Within DFT (PBEsol), bromellite (BeO) ([0001] axis strained uniaxially by -1.5%) (remark: without LO-TO splitting) is found to have a top zone-centre optical mode of 877 cm^-1. As measured, unstrained BeO (bromellite, P63mc) has a highest zone-centre phonon of 1097 cm⁻¹ (Raman). Within PET-MAD-S 1.6 (machine-learned potential), BAl6Sb3As4 (space group C2/m) (remark: without LO-TO splitting) is found to have a top zone-centre optical mode of 275 cm^-1. Within PET-MAD-S 1.6 (machine-learned potential), AgCdZrHf (space group #99) (remark: doubtful: it relaxed to a cell whose proportions differ from the given one's by over 8%; without LO-TO splitting) is found to have a top zone-centre optical mode of 169 cm^-1. AlCoRuZr (space group #216) was studied in r2SCAN meta-GGA (remark: without LO-TO splitting), where its top zone-centre optical mode equals 299 cm^-1. Within PET-MAD-S 1.6+D3(BJ) (machine-learned potential), ordered Ga<sub>0.5</sub>Al<sub>0.5</sub>P<sub>0.5</sub>Sb<sub>0.5</sub> (space group #115) (remark: without LO-TO splitting) is found to have a top zone-centre optical mode of 403 cm^-1. Pd<sub>4</sub>Mo (space group #166) (+1.5% (0001) biaxial strain) was studied in SevenNet-0 (machine-learned potential) (remark: without LO-TO splitting), where its top zone-centre optical mode equals 248 cm^-1. AlBP<sub>2</sub> (space group #115) was studied in HSE06 hybrid DFT (remark: without LO-TO splitting), where its top zone-centre optical mode equals 723 cm^-1. Ga<sub>5</sub>N<sub>2</sub>AsSb<sub>2</sub> (space group #8) was studied in r2SCAN meta-GGA (remark: without LO-TO splitting), where its top zone-centre optical mode equals 591 cm^-1. Within PBEsol+D3(BJ)-ATM+SOC, IrSF (space group P3m1) (at 2 GPa) (remark: without LO-TO splitting) is found to have a top zone-centre optical mode of 472 cm^-1. 2H-AlAgO<sub>2</sub> was studied in DFT (PBEsol) (remark: without LO-TO splitting), where its top zone-centre optical mode equals 782 cm^-1. Experiment gives AlAgO2 (3-layer polytype, R-3m) a highest zone-centre phonon of 711 cm⁻¹ (powder, Raman). InCuSn (space group F-43m) was studied in HSE06 hybrid DFT (remark: without LO-TO splitting), where its top zone-centre optical mode equals 142 cm^-1. Within DFT (PBEsol), Zn<sub>3</sub>BeTe<sub>4</sub> (space group #6) (remark: without LO-TO splitting) is found to have a top zone-centre optical mode of 441 cm^-1.